DFT results

rhombohedral Li2Si (R-3m), -1% uniaxial strain along [0001]; GGA-PBEsol; density of states within about 0.2 eV of the Fermi level: 0.185 states/eV per atom; energy relative to the unstrained cell: 0.485 meV/atom; uniaxial stress, positive in tension: -1.027 GPa
tetragonal CaCdZn6S8 (P-42m); PBE0@PBE; calculated smallest direct gap: 3.730 eV
zinc-blende CdSe, +0.75% biaxial strain in the (111) plane; PET-OMat-S (machine-learned potential) (remark: without LO-TO splitting); top optical phonon: 153 cm-1; vs measured: unstrained CdSe (zincblende, F-43m): zone-centre TO phonon 169 cm⁻¹ (300 K)
SnSTe (P3m1), at 4 GPa; PBE+D3(BJ); change in volume: -7.809 %
trigonal NbV2O6 (P-3m1); PBE+U; net moment: 0.33 μB/atom
orthorhombic ordered InTe0.5S0.5 (Ima2); LDA; volume: 27.2 Å³/atom
W3ReS5Se3 (P3m1); PBE+D3(BJ); density: 8.584 g/cm³; mean distance to the nearest neighbour: 2.446 Å; lattice constant a: 3.215 Å; lattice constant c: 24.52 Å; mean distance from the W site to its 6 nearest neighbours: 2.472 Å
wurtzite BN, +3% biaxial strain in the (0001) plane, other dimensions held; GGA-PBE; calculated smallest direct gap: 7.799 eV; vs measured: BN (hexagonal (layered), P63/mmc): smallest direct gap 6.42 eV (film, 300 K, photocurrent excitation spectroscopy)
orthorhombic Cd2ZnTe3 (Imm2), -1% biaxial strain in the (010) plane; GGA-PBEsol; hole mass (harmonic mean over directions): 0.159 m_e; energy relative to the unstrained cell: 1.685 meV/atom; mean in-plane stress, positive in tension: -0.742 GPa
rutile GeO2, +0.75% uniaxial strain along [110]; GGA-PBE; lattice constant a: 4.506 Å; lattice constant c: 2.900 Å; density: 5.901 g/cm³; mean distance to the nearest neighbour: 1.900 Å; shortest distance from Ge to its first shell of neighbours: 1.897 Å; longest distance from Ge to its first shell of neighbours: 1.965 Å; vs measured: unstrained GeO2 (C4 (rutile) type, P42/mnm): a = 4.4, c = 2.87 Å; unstrained GeO2 (tetragonal, P42/mnm): density 6.239 g/cm³ (298 K)
orthorhombic AgGaSeS (I2_12_12_1); LAK; mean electron mass: 0.17 m_e
tetragonal GdFe4Si2 (P4_2/mnm); PBE+U; net moment: 0.45 μB/atom
CoPd2Pt (P2/m), on the lattice of CoPd2Ni; GGA-PBEsol; mean distance to the nearest neighbour: 2.592 Å; mean distance from the Pt site to its 12 nearest neighbours: 2.621 Å
trigonal CdZn2S3 (P3m1); GLLB-SC; calculated band gap: 2.97 eV
orthorhombic ZrGeO4 (Cmmm); SevenNet-0 (machine-learned potential); lowest optical phonon at the zone centre (negative if imaginary): 134.9 cm⁻¹
orthorhombic ZrVSi2 (Pmn2_1); PET-OMat-S (machine-learned potential); energy of formation: -0.64 eV/atom